{"formula": "TaMoS2Se2", "sg": "P3m1", "case": "Cl substituting for Se (next to 3 Mo), 1 in 8", "xc": "PBE+D3(BJ)", "substitution energy [eV]": 0.3}
{"formula": "SnO", "case": "ultrathin sheet", "xc": "r²SCAN", "ionization potential [eV]": 5.7}
{"formula": "In3GaTe4", "sg": "I-42m", "case": "(100) surface, 12.4 Å film", "xc": "r²SCAN", "ionization potential [eV]": 5.2}
{"formula": "TiGeSi(110) surface", "sg": "F222, #22", "case": "6.4 Å thin film", "xc": "LDA", "remark": "doubtful: it includes the strain energy of another functional's geometry", "surface energy σ [J m-2]": 1.8}
{"formula": "AgNO2", "sg": "Imm2", "case": "sheet, 2 layers", "xc": "PBE0@PBE", "calculated bandgap [eV]": 3.2}
{"formula": "Ni5Ag2(100) surface", "sg": "C2/m, #12", "case": "10.2 Å thin film", "xc": "GGA-PBE", "electron work function [eV]": 4.7}
{"formula": "HfSi2N4", "sg": "P2_1/m, #11", "xc": "PET-OMat-S (machine-learned potential)", "cell volume per atom [Å³ per atom]": 12}
{"formula": "Al6SbP2As3", "sg": "Cm, #8", "xc": "GFN1-xTB (tight binding)", "bulk modulus B0 [GPa]": 70}
{"formula": "Ti2AlN", "sg": "Cmcm, #63", "case": "neutral V(N), (10-10) biaxial strain ε = -0.5% (indexed on the ordered crystal's axes), 32 atoms per cell, elemental reference states", "xc": "r2SCAN+rVV10", "remark": "doubtful: it includes the strain energy of another functional's geometry", "defect formation enthalpy ΔHf [eV]": 5.1}
{"formula": "SnSi4C3Ge2", "sg": "P3m1, #156", "case": "neutral Si(Ge) (3-fold site), supercell of 30 atoms", "xc": "r²SCAN", "density of states N(E) averaged over approximately EF ± 0.4 eV [states/eV per atom]": 0.113}
{"formula": "KBiS2", "case": "(11-20)-cut slab, thickness ≈ 10 Å, Rb substituted for the outermost K", "xc": "GGA-PBEsol", "ionization potential [eV]": 4.2}
{"formula": "Fe7Co", "sg": "Im-3m", "case": "neutral Fe vacancy (next to 8 Fe), 32-atom cell, Fe-rich", "xc": "GGA-PBE", "defect formation enthalpy ΔHf [eV]": 2.1}
{"formula": "PdSe2", "sg": "Pa-3", "case": "(100) surface, 9.3 Å film", "xc": "GGA-PBEsol", "electron work function [eV]": 4.8, "observed": "PdSe2 (puckered pentagonal layered, Pbca): work function = 4.88 eV (film, 20 layers, Kelvin probe force microscopy)"}
{"formula": "MnFeB8", "sg": "P2/m", "case": "(110) surface, 10.0 Å film", "xc": "r²SCAN", "remark": "doubtful", "electron work function [eV]": 5.0}
{"formula": "GeSi5", "sg": "Cmc21", "case": "neutral Si vacancy (site 5 of 5), 36-atom cell, Ge-rich", "xc": "r²SCAN", "defect formation enthalpy ΔHf [eV]": 3.7}
{"formula": "TaWSi2C4", "sg": "P3m1, #156", "case": "neutral V(C) (next to 3 Ta and 1 W), supercell of 32 atoms", "xc": "GGA-PBEsol", "density of states N(E) averaged over approximately EF ± 0.4 eV [states/eV per atom]": 0.322}
{"formula": "AlGaO3", "sg": "Cm, #8", "xc": "GGA-PBEsol", "average nearest-neighbor distance around Al (CN = 4) [Å]": 1.847}
{"formula": "TiIrO4(010) surface", "sg": "Cmmm, #65", "case": "12.9 Å thin film", "xc": "GGA-PBEsol", "density of states N(E) averaged over approximately EF ± 0.2 eV [states/eV per atom]": 0.484}
{"formula": "AlBN2", "sg": "P-4m2, #115", "xc": "r2SCAN+D3(BJ)", "cell volume per atom [Å³ per atom]": 8}
{"formula": "Ge2Sb2Te5(010) surface", "sg": "Cm, #8", "case": "12.0 Å thin film", "xc": "r²SCAN", "conduction band minimum below the vacuum level [eV]": 4.1}
{"formula": "β-MgCl2", "xc": "rev-vdW-DF2", "cell length a [Å]": 3.632, "c [Å]": 5.810, "ρ_calc [g cm⁻³]": 2.382, "nearest-neighbor distance averaged over all atoms [Å]": 2.507, "average layer spacing d_avg [Å]": 5.809, "observed": "a = 3.641, c = 5.927 Å (diffraction); MgCl2 (chloromagnesite, R-3m): density = 2.325 g/cm³"}
{"formula": "SrCaPbTiO6", "sg": "I-4, #82", "xc": "GGA-PBEsol", "E_mix (ref. Sr2PbTiO6 and Ca2PbTiO6, both I4/m) [meV atom⁻¹]": -0.695}
{"formula": "Cd2Hg3Se2Te3", "sg": "Cm, #8", "xc": "MACE-MPA-0 (machine-learned potential)", "cell volume per atom [Å³ per atom]": 34}
{"formula": "In3AsSb2(11-20) surface", "sg": "P3m1, #156", "case": "6.8 Å thin film", "xc": "LDA", "remark": "doubtful: it includes the strain energy of another functional's geometry", "surface energy σ [J m-2]": 0.6}